Compound, Space group, Case, Method, Remark, Result, expt.
monoclinic Mg3BaGe8O20, Pm, -, GGA-PBEsol, -, formation energy -2.02 eV per atom, -
monoclinic Pt3SnTe8, C2/m, -, GGA-PBEsol, -, volume 25.5 Å³ per atom, -
Ca3HgO, Pm-3m, on the lattice of Ca3ZnO, r²SCAN, -, calculated band gap 0.00 eV, -
InNbS3, P21/m, +0.5% biaxial strain in the (100) plane, DFT-LDA, -, density of states within about 0.2 eV of the Fermi level 0.217 states/eV per atom, -
D019 SnV3, -, "(0001) biaxial strain, ε = -0.5%", SG4, -, volume 15.0 Å³ per atom, unstrained SnV3 (P63/mmc): volume 15.99 Å³/atom (diffraction)
rhombohedral Ga4In3SbAs6, R3m, "(0001) in-plane biaxial strain of +2%, no out-of-plane cell relaxation", PET-OMAD-S (machine-learned potential), -, "energy relative to the unstrained cell 8.005 meV/atom; mean in-plane stress, positive in tension 2.405 GPa", -
monoclinic SrSi4O9, C2, -, r²SCAN, -, formation energy -3.07 eV per atom, -
A15 W, -, -, HSE, -, Poisson's ratio (Hill average) 0.293; longitudinal speed of sound in a polycrystal 5.284 km/s; transverse speed of sound in a polycrystal 2.858 km/s; elastic Debye temperature 376.4 K, "W (Im-3m): Poisson's ratio 0.28 (bulk), transverse speed of sound 2890 m/s (298 K, annealed), Debye temperature 383 K (compiled low-temperature limit); W (Pm-3n): longitudinal speed of sound 4.907 km/s (film, picosecond ultrasonics)"
orthorhombic Ti2ZrBa3O9, Pmm2, -, r²SCAN, -, calculated band gap 2.57 eV, -
RbInBiH, P3m1, on the lattice of RbGaBiH, SG4, -, bulk modulus 31 GPa, -
rhombohedral Sc8Ge4TeSe3, R-3m, -, r2SCAN+SOC, -, volume 21.6 Å³ per atom, -
tetragonal PdWTa6, I4/mmm, -, HISS, -, density of states within about 0.2 eV of the Fermi level 0.368 states/eV per atom; shear modulus (Hill average) 91.60 GPa; Young's modulus (Hill average) 242.8 GPa; elastic constant C11 382.3 GPa; elastic constant C12 167.0 GPa; elastic constant C13 188.4 GPa, -
tetragonal Y3Mg2, P4/mmm, -, PET-MAD-S 1.6 (machine-learned potential), -, volume 29.0 Å³ per atom, -
tetragonal YbLiO2, I41/amd, -, r²SCAN, -, volume 11.8 Å³ per atom, -
orthorhombic CO2, Pbcn, -, vdW-DF3-opt2, doubtful, hole mass (harmonic mean over directions) 3.496 m_e, -
monoclinic WNiO4, -, "(010) biaxial strain, ε = -2%", r²SCAN, -, longest distance from O to its first shell of neighbours 2.118 Å; strain normal to the (010) plane 1.949 %, -